[PBE0] body-centered orthorhombic beryllium dihydride: theoretical minimum vertical gap between the valence and conduction bands = 7.40 eV
[GGA-PBE] iron thiophosphate [C2/m]: formation energy from the elements = -0.26 eV per atom
[G₀W₀@r2SCAN, plus r2SCAN's shift by spin-orbit coupling] Bi12TiO20 [I23], based on the r2SCAN crystal structure: theoretical E_gap = 3.41 eV [experimental value: band gap 3.1 eV (optical absorption edge)]
[GGA-PBEsol] tetragonal rubidium dihydrogen orthophosphate: lattice constant a = 7.601 angstrom, c-axis length = 7.220 angstrom [experimental value: a = 7.608, c = 7.298 Å (H2_2)]
[r2SCAN with spin-orbit coupling] CsCuS6 [P-1], lattice parameters and atomic positions from r2SCAN+rVV10: theoretical E_gap = 1.02 eV [experimental value: band gap 2.2 eV]
[OFR2] HoIr [Pm-3m]: formation energy from the elements = -0.91 eV per atom [experimental value: formation enthalpy -161 kJ/mol (298 K, high temperature calorimetry)]
[r2SCAN0] elpasolite caesium sodium bismuth chloride: lattice constant a = 10.861 angstrom [experimental value: a = 10.839 Å (cubic double perovskite, single crystal, 300 K, X-ray diffraction)]
[PBE0] Ba2NiWO6 [Fm-3m]: atomic volume = 13.1 Å³/atom [experimental value: volume 13.11 Å³/atom (diffraction)]
[HSE06] magnesium monoxide: Γ-point TO mode frequency = 393 cm⁻¹ [experimental value: zone-centre TO phonon 400 cm⁻¹ (NaCl type, infrared reflectivity oscillator fit)]
[revPBE+D3] chalcopyrite CGSe: lattice constant a = 5.570 angstrom, c-axis length = 11.036 angstrom [experimental value: a = 5.618 Å]
[HSEsol] YCd4O(BO3)3 [Cm]: theoretical minimum vertical gap between the valence and conduction bands = 3.93 eV
[r²SCAN] sodium bromate [P213]: energy of cohesion = 2.79 eV per atom